First-principles data

Cu₈Si (Cmcm, orthorhombic)
functional: r2SCAN
shear modulus: 56 GPa
Young's modulus: 152 GPa

GdTeBr (Pmmn, orthorhombic)
functional: r2SCAN
shear modulus: 9 GPa
Young's modulus: 23 GPa

MgIrO₄ (P2/c, monoclinic)
functional: r2SCAN
shear modulus: 79 GPa
Young's modulus: 201 GPa

La2Zr3Ge4 (Pnma)
functional: r2SCAN
shear modulus: 56 GPa
Young's modulus: 141 GPa

zinc-blende magnesium monoxide
functional: r2SCAN+rVV10
shear modulus: 50 GPa
Young's modulus: 133 GPa
measured: MgO (Fm-3m): shear modulus = 131 GPa; MgO (phase not stated): Young's modulus = 310 GPa (single crystal, 298 K, whisker, along whisker axis)

Bi₂Se (P3̄m1, trigonal)
functional: r2SCAN+rVV10
shear modulus: 20 GPa
Young's modulus: 50 GPa

mercury polonide (Fm3̄m, cubic)
functional: r2SCAN+rVV10
shear modulus: 17 GPa
Young's modulus: 46 GPa

Co2CuGe2 (Pmma)
functional: r2SCAN
shear modulus: 92 GPa
Young's modulus: 235 GPa